## ZrNiBe₄ in #187
phonons alone in r2SCAN, at 300 K results
mean free path of electrons at 300 K in r2SCAN: 6.5 nm

## LiBaPbSn in Cmcm
DFT (r2SCAN) results
energy of formation: -0.62 eV/atom

## HoScNb₂C₄ in #74
DFT (r2SCAN) results
remark: 4f moments left out
net moment: 0.00 μB/atom

## Sc5Sn3 in P63/mcm
DFT (r2SCAN) results
volume: 23.4 Å³/atom
observed: volume = 22.85 Å³/atom (diffraction)

## K₂NiF₆ in #225
r2SCAN+rVV10 results
remark: without LO-TO splitting
top optical phonon: 659 cm-1
observed: highest zone-centre phonon = 658 cm⁻¹ (nu3 Ni-F stretch)

## beta-NbON
DFT (r2SCAN) results
calculated Kane energy of the transition across the least direct gap: 0.36 eV

## Th2Al2C3 in C2/m
DFT (PBEsol) results
net moment: 0.00 μB/atom

## BeGa₂O₄ in #11
r2SCAN, averaged at 300 K results
mean hole mass: 3.83 mₑ

## TbRu₂Sb in #225
DFT (r2SCAN) results
density: 11.38 g/cm³
energy above competing phases: 238 meV/atom

## BaSn(PO4)2 in C2/m
DFT (r2SCAN) results
highest vibration at Γ, without the longitudinal shift: 1187 cm⁻¹
strongest Raman line between 120 and 400 cm⁻¹: 359 cm⁻¹
scattering efficiency of the strongest Raman line between 120 and 400 cm⁻¹: 91.5 10⁻⁹ per cm and steradian
scattering efficiency of all the Raman lines between 120 and 400 cm⁻¹, longitudinal ones aside: 119.8 10⁻⁹ per cm and steradian
share of the strongest Raman line between 120 and 400 cm⁻¹ in the spectrum's area: 43 %

## Sr2CdWO6 in P21/c
hybrid DFT (HSE06) results
calculated band gap: 4.70 eV

## BaIr2Al9 in P6/mmm
phonons alone in r2SCAN, at 300 K results
mean free path of electrons at 300 K: 18.7 nm